TiTaO4 in I-4m2 was studied in revPBE, where its electronic density of states near the Fermi level (within about 0.2 eV) equals 0.695 states/eV per atom, its DOS spin polarization near E_F equals 89.86 % and its maximum local spin moment equals 0.689 Bohr magnetons.

Within DFT-PBE, zinc-blende HgSe in F-43m (on the lattice of CdSe) is found to have a VRH shear modulus G of 12.94 GPa, a modulus of elasticity (Hill average) of 35.69 GPa, an elastic stiffness constant C11 of 57.99 GPa, an elastic stiffness constant C12 of 44.94 GPa and an elastic stiffness constant C44 of 20.39 GPa. When unstrained HgSe (F-43m) is measured, the shear modulus is 14.8 GPa (isotropic average of measured elastic constants), the C11 is 62.2 GPa (ultrasonic wave velocities), the C12 is 46.4 GPa (ultrasonic) and the C44 is 22.7 GPa (ultrasonic wave velocities).